First-principles data

According to GFN1-xTB (tight binding), In₃PAs₂ (space group P3m1, #156) (-1% uniaxial strain along [0001]) has a cell volume per atom of 27 Å³/atom.
At the rev-vdW-DF2 level, orthorhombic germanium monosulfide shows a cell volume per atom of 21 Å³/atom. In the lab, it shows a volume of 20.54 Å³/atom (diffraction).
According to DFT (PBE), SnBaO₂Te (space group P4/mmm, #123) has a cell volume per atom of 23 Å³/atom.
According to DFT (LDA), orthorhombic silver difluoride (-2% uniaxial strain along [100]) has a cell volume per atom of 13 Å³/atom. In the lab, unstrained AgF2 (Pbca) shows a volume of 13.59 Å³/atom (diffraction).
At the MACE-MPA-0 (machine-learned potential) level, MoW₂N₃ (space group Amm2, #38) (+1% biaxial strain in the (001) plane) shows a cell volume per atom of 10 Å³/atom.
At the DFT (PBEsol) level, Cu₂La₂CaO₆ (space group I4/mmm, #139) shows a cell volume per atom of 13 Å³/atom.
At the DFT (r2SCAN) level, RhRu₁₁ (space group Pmm2, #25) shows a cell volume per atom of 14 Å³/atom.
According to MS2, wurtzite gallium(III) phosphide (space group P6₃mc, #186) has a cell volume per atom of 21 Å³/atom. In the lab, GaP (F-43m) shows a volume of 20.24 Å³/atom (diffraction).
At the PET-MAD-S 1.6 (machine-learned potential) level, CdZnTe2 (space group P-4m2) (-0.8% uniaxial strain along [001]) shows a cell volume per atom of 32 Å³/atom.
At the DFT (PBEsol) level, CuIr₂ (space group I4/mcm, #140) shows a cell volume per atom of 13 Å³/atom.
At the PET-OMat-S (machine-learned potential) level, RuGe (space group F4̄3m, #216) shows a cell volume per atom of 21 Å³/atom.
At the PET-OMat-S+D3(BJ) (machine-learned potential) level, YAgSTe (space group Pmm2) (+2% biaxial strain in the (001) plane) shows a cell volume per atom of 25 Å³/atom.
According to revPBE+D3(BJ), GeHg₂SnO₅ (space group P3m1, #156) has a cell volume per atom of 14 Å³/atom.
According to DFT (PBE), Zn₂SeTe (space group Pmc2₁, #26) has a cell volume per atom of 26 Å³/atom.
According to MACE-MPA-0 (machine-learned potential), lanthanum niobate (LaNbO₄) (space group P2/c, #13) has a cell volume per atom of 14 Å³/atom. Measurements on LaNbO4 (C2/c) find a volume of 13.85 Å³/atom (diffraction).
At the DFT (PBE) level, SnTe (space group R3m) shows a cell volume per atom of 33 Å³/atom. Experimentally, SnTe (Fm-3m) has a volume of 31.11 Å³/atom (diffraction).
At the DFT (PBE) level, L12 PdAu3 (space group Pm-3m) shows a cell volume per atom of 17 Å³/atom.
According to PET-OMAD-S (machine-learned potential), PbCa₃ (space group Pm3̄m, #221) has a cell volume per atom of 31 Å³/atom.
According to PET-OMat-S (machine-learned potential), Ba2SbTaS6 (space group R-3) has a cell volume per atom of 26 Å³/atom.
At the PET-OMAD-S (machine-learned potential) level, BiCd₂ (space group P6/mmm, #191) shows a cell volume per atom of 25 Å³/atom.
At the MACE-MPA-0 (machine-learned potential) level, SnSi₆C₇ (space group R3m, #160) (+1% biaxial strain in the (11-20) plane) shows a cell volume per atom of 11 Å³/atom.
At the PBE+D3(BJ) level, Cd2HgZnS4 (space group P3m1) shows a cell volume per atom of 24 Å³/atom.
At the DFT (PBE) level, PtSr₂TeO₆ (space group I4/m, #87) (at 4 GPa) shows a cell volume per atom of 14 Å³/atom.
At the DFT (r2SCAN) level, Sn₃Ag₁₂Sb (space group Pmm2, #25) (-4.5% uniaxial strain along [100]) shows a cell volume per atom of 19 Å³/atom.
At the r2SCAN+D3(BJ) level, Al2B2N3P (space group P-6m2) shows a cell volume per atom of 13 Å³/atom.
According to DFT (PBEsol), SnZnMn₆C₂ (space group P4/mmm, #123) (+3.6% uniaxial strain along [100]) has a cell volume per atom of 11 Å³/atom.
At the rVV10 level, silver nitrite (AgNO₂) (space group Imm2, #44) (-1.2% uniaxial strain along [100]) shows a cell volume per atom of 14 Å³/atom. In experiments on unstrained AgNO2 (Imm2), the volume is 14.10 Å³/atom (diffraction).
At the r2SCAN+D3(BJ) level, MoWP₂I₂ (space group Pmc2₁, #26) (+1% uniaxial strain along [001]) shows a cell volume per atom of 23 Å³/atom.
According to DFT (PBE), Mn₂Ca₂N (space group P4/mmm, #123) (-1% biaxial strain in the (001) plane) has a cell volume per atom of 19 Å³/atom.
According to PBE+U, Cr₂CaGeO₆ (space group Cc, #9) has a cell volume per atom of 11 Å³/atom.
At the non-SCC DFTB (tight binding) level, beta-silicon carbide shows a cell volume per atom of 11 Å³/atom. As measured, it has a volume of 10.35 Å³/atom (diffraction).
At the PET-OMat-S (machine-learned potential) level, β-silicon nitride (+3.6% uniaxial strain along [11-20]) shows a cell volume per atom of 11 Å³/atom. As measured, unstrained Si3N4 (P63/m) has a volume of 10.39 Å³/atom (150 K, diffraction).